Sm2InGe2 (P4/mbm): calculated and measured properties

### Volume
| source | value | notes |
|---|---|---|
| DFT (r2SCAN) | 23.86 Å³/atom | calculated |
| r2SCAN+rVV10 | 23.46 Å³/atom | calculated |
| lab | 23.23 Å³/atom | 120 K, diffraction |